First-principles data

Within DFT-PBEsol, bcc Sn in Im-3m is found to have a volume of 26.1 Å³/atom. When Sn (I41/amd) is measured, the volume is 27.06 Å³/atom (298 K, diffraction). Within SCAN, CPbY3 in Pm-3m is found to have a bulk modulus of 83 GPa. NbO4Ti in I-4m2 was studied in HSEsol, where its magnetic moment equals 0.12 μB/atom. Within DFT-PBEsol, AlB2-type B2Ta is found to have a lowest optical phonon at the zone centre (negative if imaginary) of 412.9 cm⁻¹. Within PBE+D3(BJ), TeO3 in R-3c (remark: without LO-TO splitting) is found to have a highest zone-center phonon of 650 cm-1. Within DFT-PBEsol, Al2Ga in P-3m1 (under biaxial strain of +2.4% in the (0001) plane, other dimensions fixed) (remark: doubtful) is found to have a shortest distance from Ga to its first shell of neighbours of 2.906 Å and a longest distance from Ga to its first shell of neighbours of 2.933 Å. Within GFN1-xTB (tight binding), ordered MoS1.5Se0.5 in P3m1 (remark: doubtful: it relaxed to a cell whose proportions differ from the given one's by over 8%) is found to have a volume of 18.5 Å³/atom. ordered Ge2.5Si0.5N4 in I-4 was studied in DFT-PBEsol, where its mean electronic relative permittivity equals 5.651, its long-wavelength refractive index (mean over directions) equals 2.377 and its birefringence (extraordinary less ordinary index) equals -0.004.